Calculated properties

KPN2 (space group Fd-3m) | PET-MAD-S 1.6+D3(BJ) (machine-learned potential) | atomic volume: 13 Å3/atom
C10H14O4Pt (space group P-1) | PET-OMat-S+D3(BJ) (machine-learned potential) | atomic volume: 9 Å3/atom; vs experiment: volume 9.54 Å³/atom (200 K, diffraction)
VHf2S6 (space group R-3), P = 2 GPa | r²SCAN+D3(BJ) | atomic volume: 20 Å3/atom
Bi2SbTe3 (space group P-3m1), -3% uniaxial strain along [0001] | rev-vdW-DF2 | atomic volume: 34 Å3/atom
In2CuAuO2Se2 (space group P-4m2) | r²SCAN | atomic volume: 17 Å3/atom
Au2Li2SeS (space group C2/m), under biaxial strain of +0.5% in the (010) plane | GGA-PBEsol | atomic volume: 23 Å3/atom
WTiSi2 (space group Pmn21), -2.4% biaxial strain in the (010) plane | GGA-PBEsol | atomic volume: 14 Å3/atom
Ni2AuAgSn4 (space group P2/m) | PET-OMat-S (machine-learned potential) | atomic volume: 20 Å3/atom
AlCo2Ti2 (space group Immm) | LDA | atomic volume: 13 Å3/atom
ZnCdMgSe3 (space group P63mc) | PBEsol+U | atomic volume: 25 Å3/atom
MoCo2Pt (space group I4/mmm) | PET-OMat-S (machine-learned potential) | atomic volume: 13 Å3/atom
Au3CuNi2Pt6Ir4 (space group P1) | r²SCAN | atomic volume: 15 Å3/atom
CdCu2SiS4 (space group Ama2) | MACE-MPA-0 (machine-learned potential) | atomic volume: 21 Å3/atom; vs experiment: CdCu2SiS4 (Pmn21): volume 19.24 Å³/atom (diffraction)
Mg8Cu5AuGe2 (space group C2/m) | BEEF-vdW | atomic volume: 17 Å3/atom
Mn5Fe (space group Cm), -1.6% biaxial strain in the (100) plane | GGA-PBEsol | atomic volume: 10 Å3/atom
ordered Sn0.125Ge0.25Si0.625 (space group Pmm2) | r²SCAN+rVV10 | atomic volume: 22 Å3/atom